Sb2Te5 [C2/m]; r2SCAN+rVV10; average volume per atom 39.2 Å³ per atom
Li2Pt3B [P4332]; DFT (r2SCAN); average volume per atom 13.0 Å³ per atom [expt.: volume = 12.84 Å³/atom (diffraction)]
CuIn₀.₅B₀.₅Se₂ [I4̄2d, #122], randomly mixed alloy; DFT (r2SCAN); average volume per atom 20.5 Å³ per atom
TiNiTe₂ [Pmna, #53]; r2SCAN+rVV10; average volume per atom 22.7 Å³ per atom
Au₀.₂₅₄Ag₀.₇₄₆ [Fm3̄m, #225], randomly mixed alloy; DFT (r2SCAN); average volume per atom 17.3 Å³ per atom
GeF₂ [Pnma, #62]; r2SCAN+rVV10; average volume per atom 15.4 Å³ per atom [expt.: GeF2 (P212121): volume = 16.73 Å³/atom (diffraction)]
Sc₃.₇₅Zr₁.₂₅Sn₃ [P6₃/mcm, #193], randomly mixed alloy; DFT (r2SCAN); average volume per atom 23.2 Å³ per atom
NiW₀.₇₅Mo₀.₂₅O₄ [P2/c, #13], randomly mixed alloy; r2SCAN+U; average volume per atom 10.7 Å³ per atom
GaP0.893As0.107 [P63mc], random alloy; DFT (r2SCAN); average volume per atom 20.5 Å³ per atom
Ni0.5Co0.5Al [Pm-3m], random alloy; DFT (r2SCAN); average volume per atom 11.7 Å³ per atom
Cd0.625Sn0.375Se [P63mc], random alloy; r2SCAN+rVV10 (remark: The cell didn't keep the structure that is given, since its atoms moved up to 2.0 Å from their sites and it was strained by 6%, so its values are those of a distorted form); average volume per atom 29.0 Å³ per atom
CaCuRhSi₂ [I4/mmm, #139], randomly mixed alloy; DFT (r2SCAN); average volume per atom 16.4 Å³ per atom
Pt₀.₈₅₇Ir₀.₁₄₃S₂ [P3̄m1, #164], randomly mixed alloy; r2SCAN+rVV10; average volume per atom 17.8 Å³ per atom
Ca2GaAlO5 [Ima2], random alloy; DFT (r2SCAN); average volume per atom 11.7 Å³ per atom
LaV₀.₅As₀.₅O₄ [P2₁/c, #14], randomly mixed alloy; DFT (r2SCAN); average volume per atom 13.9 Å³ per atom
LuNb₀.₅Ta₀.₅O₄ [C2/c, #15], randomly mixed alloy; DFT (r2SCAN); average volume per atom 11.8 Å³ per atom